[HSE06@PBE] AlGa2As3 (space group I-4m2), under biaxial strain of -1.2% in the (001) plane: calculated Eg = 1.73 eV
[LDA] C16H11ClO (space group P1): calculated Eg = 2.11 eV
[GW (G0W0 from HSE06)] CdKPS4 (space group I-4): calculated Eg = 4.78 eV
[PBEsol+DMFT] Al2Pt4MnV (space group P4mm), shear strain of +2.25% between the [100] and [001] directions: calculated Eg = 0.00 eV
[mBJ] SrP3 (space group C2/m): calculated Eg = 0.39 eV
[PBE0] NbLiS3 (space group R-3): calculated Eg = 2.27 eV
[HSE06] ZnCaSi (space group P63/mmc): calculated Eg = 0.00 eV
[PBEsol] MoBaSe3 (space group P63/mmc), under 2 GPa: calculated Eg = 0.00 eV
[r2SCAN] AlInB2As4 (space group I-42m): calculated Eg = 0.57 eV
[r2SCAN50] SbSe2 (space group C2/m), +3% biaxial strain in the (001) plane: calculated Eg = 3.41 eV
[r2SCAN] C4H7BrClNS2 (space group Cc): calculated Eg = 2.53 eV
[HSE03] Mo3WSe3Te5 (space group P3m1), under biaxial strain of -3% in the (0001) plane: calculated Eg = 0.54 eV
[r2SCAN0] beta-gallium(II) sulfide (space group P63/mmc), ε_[11-20] = -0.75%, uniaxial: calculated Eg = 3.41 eV [measured: unstrained GaS (beta, hexagonal layered, P63/mmc): band gap = 2.62 eV (single crystal, 10 K, optical transmission)]
[rVV10] C14H24CoN2O15As4 (space group C2/c): calculated Eg = 0.82 eV
[DD-r2SCANH] CdI2-type nickel dioxide, ε_[0001] = +1.5%, uniaxial: calculated Eg = 2.46 eV
[LDA] Sc3Rh2Pt (space group P4/mmm), -1% biaxial strain in the (001) plane: calculated Eg = 0.00 eV
[AM05] CoOs4Hf5 (space group P4/mmm), under biaxial strain of +3% in the (001) plane: calculated Eg = 0.00 eV
[PBEsol] SnHgCu2SSe3 (space group Aem2): calculated Eg = 0.00 eV
[HSE06] Al8N4AsP3 (space group Cm): calculated Eg = 0.72 eV
[HSE06] Al6MnSr (space group P4/mmm): calculated Eg = 0.00 eV
[r2SCAN+SOC] Zn2BaSi (space group Pmmn): calculated Eg = 0.00 eV
[HSE06] Zn2Hg2SSe3 (space group R3m): calculated Eg = 0.59 eV
[HSE06] DyCsO2 (space group R-3m), lattice parameters set to RbDyO2 values: calculated Eg = 0.00 eV
[PBEsol] Ni3Ag7 (space group C2/m): calculated Eg = 0.00 eV